Calculated properties

Q: What does r2SCAN+SOC give for substitutional arsenic on the silicon site (As<sub>Si</sub>) in hexagonal V<sub>3</sub>C<sub>2</sub>Si in No. 194 (site fraction 1/8)?
A: The electronic density of states near the Fermi level (within about 0.4 eV) is 0.676 states/eV per atom.

Q: What does HISS give for the (110) surface of HfRuSb in F-43m (17.7 Å film)?
A: The calculated E<sub>g</sub> is 0.00 eV.

Task: estimate the r2SCAN meta-GGA result for the neutral aluminum vacancy (V<sub>Al</sub>) (site 1 of 3) in orthorhombic Al<sub>5</sub>Ru<sub>6</sub>P in No. 71 (calculated in a cell of 24 atoms).
Answer: average displacement of first-nearest-neighbor atoms away from the defect site -0.010 Å and greatest distance moved by any host atom 0.107 Å

Task: estimate the r2SCAN meta-GGA result for Ga substituting for Al (site 5 of 5) in CoNiCu3Al5 in P4mm (1 in 20).
Answer: substitution energy 0.59 eV

Task: estimate the r2SCAN meta-GGA result for substitutional aluminum on the cadmium site (Al<sub>Cd</sub>) (site 3 of 3) in tetragonal Cd<sub>7</sub>MgTe<sub>8</sub> in No. 121 (site fraction 1/14).
Answer: substitution energy 1.29 eV

Q: What does DFT (PBEsol) give for Ga substituting for Zn in stannite Cu2ZnGeSe4 in I-42m (1 in 4)?
A: The substitution energy is 0.44 eV.

Task: estimate the SevenNet-l3i5 (machine-learned potential) result for PdNi4 in C2/m (remark: without LO-TO splitting).
Answer: highest-frequency Γ mode without LO–TO splitting 254 cm^-1

Q: What does PET-MAD-S 1.6 (machine-learned potential) give for the (110) face of cubic PdRhScMg in No. 216 (film 8.9 angstroms in thickness)?
A: The surface energy σ is 1.54 J m⁻².

Task: estimate the r2SCAN meta-GGA result for Ge substituting for Bi in Na3Bi in P-3c1 (1 in 6).
Answer: substitution energy 2.06 eV

Q: What does r2SCAN+D3(BJ) give for orthorhombic InScY<sub>2</sub>N<sub>4</sub> in No. 25?
A: The electron effective mass m* is 0.31 m0.

Q: What does HSE06 hybrid DFT give for monoclinic Nb<sub>2</sub>B<sub>3</sub> in No. 15?
A: The electronic density of states near the Fermi level (within about 0.4 eV) is 0.238 states/eV per atom.

Q: What does HSE06 hybrid DFT give for the (110) face of orthorhombic MoV<sub>3</sub> in No. 63 (film 4.9 angstroms in thickness)?
A: The work function Φ is 3.84 eV.

Q: What does PET-OMat-S (machine-learned potential) give for a neutral La vacancy (site 2 of 5) in La14InSn in P4/mmm (32-atom cell, from the pure elements)?
A: The defect formation energy is 1.32 eV.

Task: estimate the HSE06 hybrid DFT result for substitutional sulfur on the bromine site (S<sub>Br</sub>) (site 2 of 3) in monoclinic potassium hexabromotellurate(IV) in No. 14 (site fraction 1/24).
Answer: substitution energy 2.19 eV

Q: What does HSE06 hybrid DFT give for substitutional scandium on the vanadium site (Sc<sub>V</sub>) in monoclinic VHfO<sub>4</sub> in No. 12 (site fraction 1/6)?
A: The calculated largest spacing between adjacent energy levels near the Fermi level is 2.449 eV, the calculated energy gap between occupied and unoccupied states is 2.449 eV, the total spin magnetic moment of the cell is 4 μB and the maximum site-projected spin moment is 0.795 μB.

Q: What does r2SCAN meta-GGA give for rhombohedral monostrontium ruthenate in No. 167?
A: The electronic density of states near the Fermi level (within about 0.4 eV) is 0.282 states/eV per atom, the DOS spin polarization near E<sub>F</sub> is -88.78 % and the maximum site-projected spin moment is 1.254 μB.
Experimentally, SrRuO3 (perovskite, Pnma) has an ordered moment of 1.4 μB (for Ru, neutron diffraction).

Task: estimate the MS0 result for tetragonal Hf<sub>2</sub>Ge in No. 140.
Answer: electronic density of states near the Fermi level (within about 0.4 eV) 0.429 states/eV per atom

Task: estimate the GW (G₀W₀@r2SCAN) result for substitutional silicon on the sulfur site (Si<sub>S</sub>) (site 4 of 6) in niobium trisulphide-I (site fraction 1/24).
Answer: calculated largest spacing between adjacent energy levels near the Fermi level 0.786 eV and calculated energy gap between occupied and unoccupied states 0.786 eV
Experimentally, undoped NbS3 (P-1) has a band gap of 1.0 eV (photoconduction edge).

Task: estimate the r2SCAN+SOC result for WTi5C4Si2 in P3m1.
Answer: electronic density of states near the Fermi level (within about 0.4 eV) 0.294 states/eV per atom

Task: estimate the HSE06 hybrid DFT result for a neutral Pt-on-Mo antisite in Mo2RhPt in P4/mmm (32-atom cell, from the pure elements) (remark: doubtful: it includes the strain energy of another functional's geometry).
Answer: defect formation energy 0.23 eV

Q: What does r2SCAN meta-GGA give for hexagonal ZrP in P63/mmc?
A: The lattice parameter a is 3.709 Å and the unit-cell parameter c is 12.56 Å.
Experimentally, ZrP (P63/mmc) has a = 3.684, c = 12.554 Å (powder X-ray diffraction).

Q: What does r2SCAN meta-GGA give for the (110) surface of InGaAsSb in P4mm (10.8 Å film)?
A: The work function Φ is 4.33 eV.

Task: estimate the HSE06 hybrid DFT result for the (010) face of orthorhombic Sn<sub>2</sub>Au<sub>2</sub>Sb in No. 36 (film 18.8 angstroms in thickness).
Answer: work function Φ 4.40 eV

Task: estimate the r2SCAN meta-GGA result for a neutral Au vacancy in AuIn in P21/m (24-atom cell, Au-rich).
Answer: defect formation energy 0.92 eV